Simulation summary

compound & symmetry & functional & remark & highest phonon wavenumber at q = 0 (without LO–TO splitting) [cm^-1] & observed \\
\hline
In₂GaAlO₆ & #187 & PBEsol & without LO-TO splitting & 718 & - \\
RhTi₅Al₆ & #123 & MACE-MPA-0 (machine-learned potential) & without LO-TO splitting & 327 & - \\
InGaP₂ & #156 & PBEsol & without LO-TO splitting & 353 & InGaP2 (alloy, F-43m): highest zone-centre phonon = 372 cm⁻¹ (infrared transmission) \\
PbFCl-type BaFCl & - & PBE & without LO-TO splitting & 285 & - \\